With PET-OMAD-S (machine-learned potential), we obtain for NaIn3P2Te2 (space group P-4m2) (on the lattice of NaIn3P2Se2) (remark: without LO-TO splitting) a maximum zone-center phonon frequency (no LO-TO splitting) of 343 cm^-1.
With TASK, we obtain for ZrS2 (space group P63mc) a calculated bandgap energy of 1.74 eV. When ZrS2 (P-3m1) is measured, the band gap is 1.78 eV (single crystal, optical absorption).
With GGA-PBEsol, we obtain for Sc2InAlN4 (space group No. 8) a minimum optical phonon frequency ω_min at the Γ point (imaginary modes negative) of 149.1 cm^-1.
With r²SCAN, we obtain for Cs2MoOBr5 (space group No. 107) an electron band mass of 1.75 m_e.
Calculations on ullmannite-type IrBiSe with GGA-PBEsol (remark: without LO-TO splitting) yield a maximum zone-center phonon frequency (no LO-TO splitting) of 216 cm^-1.
Calculations on SrAgBi (space group I41md) (at 1 GPa) with r²SCAN yield a (V − V_0)/V_0 of -2.300 %.
With LDA (VWN), we obtain for FePt2Hg (space group P4/mmm) a magnetic moment of 0.89 μ_B/atom.
With rVV10, we obtain for CdI2-type SnSe2 (remark: doubtful: the gap is so narrow that the bands may be crossed or inverted) a calculated bandgap energy of 0.14 eV. In experiments on it, the band gap is 0.97 eV (trigonal, indirect).
With PET-OMat-S (machine-learned potential), we obtain for TiV6Ga (space group No. 38) a Hill-averaged shear modulus G_H of 33.31 GPa, a Hill-averaged Young's modulus of 93.08 GPa, a Poisson's ratio ν_H in the Hill approximation of 0.397, a longitudinal sound speed in the polycrystalline material of 5.583 km/s, a v_t (polycrystal) of 2.308 km/s and an elastic-constant Debye temperature T_D of 322.2 K.
With r2SCAN+rVV10, we obtain for Ti2InN (space group No. 194) a volume per atom of 14.2 Å^3/atom.
Calculations on Ru5Rh3 (space group Amm2) with r2SCAN+SOC yield a volume per atom of 13.6 Å^3/atom.
With r²SCAN, we obtain for Ba3Sr3As2PBr3 (space group No. 8) (+2.4% biaxial strain in the (010) plane) (remark: without LO-TO splitting) a maximum zone-center phonon frequency (no LO-TO splitting) of 215 cm^-1.
Calculations on M-type LuTaO4 (space group No. 15) (-2.4% biaxial strain in the (001) plane) with GGA-PBEsol yield a total energy per atom referenced to zero strain of 11.90 meV per atom and a ⟨σ_∥⟩ (tension positive) of -7.017 GPa.
With LDA, we obtain for LiO (space group No. 12) a calculated E_g^dir of 2.781 eV. In the lab, LiO (P63/mmc) shows an optical gap of 3.0 eV (powder, 295 K, UV/Vis diffuse reflectance).
With HSE06, we obtain for Pd2Tl3 (space group No. 164) an electronic density of states near the Fermi level (within about 0.2 eV) of 0.253 states/eV per atom.
With LDA, we obtain for In4HfO8 (space group C2/m) an electron band mass of 0.26 m_e.
With GAM, we obtain for Hg3ZnSeTe3 (space group No. 25) (+1.6% biaxial strain in the (001) plane) a volume per atom of 36.1 Å^3/atom.
Calculations on HfNb5Pd2 (space group No. 71) with SCAN+rVV10 yield an electronic density of states near the Fermi level (within about 0.4 eV) of 0.991 states/eV per atom.
Calculations on P2Te (space group No. 11) with r2SCAN+D3(BJ) yield a ρ_calc of 4.396 g/cm^3, a ⟨d_NN⟩ of 2.328 angstrom, a cell length a of 5.239 angstrom, a lattice constant b of 3.588 angstrom, a unit-cell edge length c of 7.952 angstrom and a β (conventional cell) of 106.7 deg.
With MACE-MPA-0 (machine-learned potential), we obtain for Mg6S5Se (space group P-3m1) (remark: without LO-TO splitting) a maximum zone-center phonon frequency (no LO-TO splitting) of 392 cm^-1.
Calculations on Sc3YAl2N6 (space group P-3m1) with GGA-PBEsol yield an elastic stiffness coefficient c44 of 137.1 GPa, a Poisson's ratio ν_H in the Hill approximation of 0.231, a longitudinal sound speed in the polycrystalline material of 9.235 km/s, a v_t (polycrystal) of 5.459 km/s and an elastic-constant Debye temperature T_D of 816.8 K.
Calculations on YSbO4 (space group No. 88) with r2SCAN+D3(BJ) yield an enthalpy of formation of -2.63 eV atom⁻¹.
With GGA-PBEsol, we obtain for Zr3Ti2Cu (space group No. 123) a calculated bandgap energy of 0.00 eV.
Calculations on scheelite-type CaMoO4 (space group No. 88) with GGA-PBEsol yield a calculated bandgap energy of 3.38 eV. In experiments on it, the band gap is 3.79 eV (tetragonal scheelite, powder, UV-vis diffuse reflectance).